Calculated properties

Q: What does BLYP give for tetragonal KCaAs [No. 129]?
A: The cell volume per atom is 34.8 A^3/atom.

Q: What does PBEsol+D3(BJ) give for cubic Na$_3$AsSe$_4$ [No. 217]?
A: The conduction-band effective mass is 0.81 mₑ.

Task: estimate the GGA-PBEsol result for tetragonal V$_2$CrMo$_2$ [No. 107].
Answer: cell volume per atom 13.5 A^3/atom

Task: estimate the DD-r²SCANH result for monoclinic Cs$_2$BaCaZnSe$_4$ [No. 8] (+2% (010) biaxial strain).
Answer: calculated E$_g$^dir 3.437 eV

Task: estimate the AM05 result for orthorhombic Zn$_2$HgSnS$_4$ [No. 25].
Answer: calculated band gap 0.00 eV

Q: What does GGA-PBEsol give for hexagonal Y$_3$NiAl$_3$Ge$_2$ [No. 189]?
A: The calculated band gap is 0.00 eV.

Task: estimate the GGA-PBEsol result for tetragonal LiCuSc$_2$Te$_4$ [No. 121].
Answer: conduction-band effective mass 1.16 mₑ

Experiment gives InNbO4 (P2/c) a volume of 11.96 Å³/atom (diffraction).
Q: What does r²SCAN+D3(BJ) give for InNbO4 [F-43m]?
A: The cell volume per atom is 29.3 A^3/atom.

In the lab, Cu0.75Ni0.25 (alloy, Fm-3m) shows a band gap of 0 eV (metallic, no gap).
Task: estimate the r²SCAN result for rhombohedral Cu$_3$Ni [No. 166].
Answer: calculated band gap 0.00 eV

Q: What does optB86b-vdW give for NaAuPbTe2 [P2/c]?
A: The directional harmonic mean hole mass ⟨1/m$_h$*⟩⁻¹ is 0.459 mₑ.

Task: estimate the r²SCAN result for hexagonal diamond Si ((10-10) plane strained biaxially by +3%, remaining dimensions unchanged).
Answer: mean distance to the closest neighbouring atom 2.377 Å, smallest first-neighbour distance of silicon 2.377 Å and maximum first-shell bond length around silicon 2.433 Å

Task: estimate the PET-MAD-S 1.6 (machine-learned potential) result for monoclinic ordered Ti$_2$Mo$_{0.5}$W$_{0.5}$C$_2$ [No. 6] (+1.5% (001) biaxial strain).
Answer: lowest optical phonon frequency at Γ (imaginary shown as negative) 97.39 cm^-1

Task: estimate the r²SCAN result for hexagonal GeHgSeTe [No. 187].
Answer: density of states within about 0.2 eV of the Fermi energy 0.078 states/eV per atom

Task: estimate the PET-MAD-S 1.6+D3(BJ) (machine-learned potential) result for AsF3 [Pna21] (at 3 GPa).
Answer: lowest optical phonon frequency at Γ (imaginary shown as negative) 18.14 cm^-1

Q: What does rev-vdW-DF2 give for Sn3SSe2Te3 [P3m1]?
A: The formation energy from the elements is -0.18 eV atom⁻¹.

Task: estimate the HSE result for trigonal CaMg$_2$P$_2$O$_8$ [No. 147].
Answer: calculated E$_g$^dir 6.836 eV